Calculated properties

Calculations on the ScZnAlO4 (11-20) surface [R3m] (6.4 Å film) with r²SCAN yield a calculated band-gap energy of 3.7 eV. In the lab, Cd0.5Zn0.5S0.5Se0.5 (wurtzite, P63mc) shows a band gap of 2.43 eV (film, 300 K, optical transmission). With HSE06+D3(BJ), we obtain for CdZnSSe [P3m1] a calculated largest spacing between adjacent energy levels near the Fermi level of 2.030 eV and a calculated energy gap between occupied and unoccupied states of 2.030 eV. With HSE06@PBE, we obtain for the SiGe (001) surface [Pmma] (11.0 Å film, hydrogen-capped) an E_vac − E_CBM of 3.4 eV. With GGA-PBEsol, we obtain for the Li2HCl (11-20) surface [R-3m] (11.6 Å film) an E_vac − E_CBM of 1.8 eV.